Simulation summary

At the DFT-PBE level, HfTi2N3Br3 in Pmmn shows a mean atomic volume of 22.1 Å^3/atom. At the r2SCAN+rVV10 level, rhombohedral silver bismuth selenide shows a mean atomic volume of 24.4 Å^3/atom. Measurements on it find a volume of 24.77 Å³/atom (diffraction). According to r2SCAN0, K2LiLuF6 in #225 has a mean atomic volume of 14.2 Å^3/atom. At the DFT-r2SCAN level, Ca12Ni2Sn3 in I4/mmm shows a mean atomic volume of 30.3 Å^3/atom. According to DFT-r2SCAN, PbBe2Ge2O7 in Pmn21 has a mean atomic volume of 11.7 Å^3/atom. At the r2SCAN+U level, MnCrF5 in #15 shows a mean atomic volume of 12.9 Å^3/atom. As measured, it has a volume of 12.86 Å³/atom (diffraction). At the DFT-r2SCAN level, MgRu2Si in #225 shows a mean atomic volume of 13.2 Å^3/atom. According to DFT-r2SCAN, tetragonal perovskite PbVO3 has a mean atomic volume of 13.7 Å^3/atom. As measured, PbVO3 (P4mm) has a volume of 13.53 Å³/atom (300 K, diffraction). According to DFT-r2SCAN, Nb6GaSn in #200 has a mean atomic volume of 17.9 Å^3/atom. At the r2SCAN+rVV10 level, RbAs4O6I in #191 shows a mean atomic volume of 18.6 Å^3/atom. At the DFT-r2SCAN level, Ba2NiIrO6 in #186 shows a mean atomic volume of 13.6 Å^3/atom. At the DFT-r2SCAN level, Rh2CuSi in Fm-3m shows a mean atomic volume of 12.4 Å^3/atom.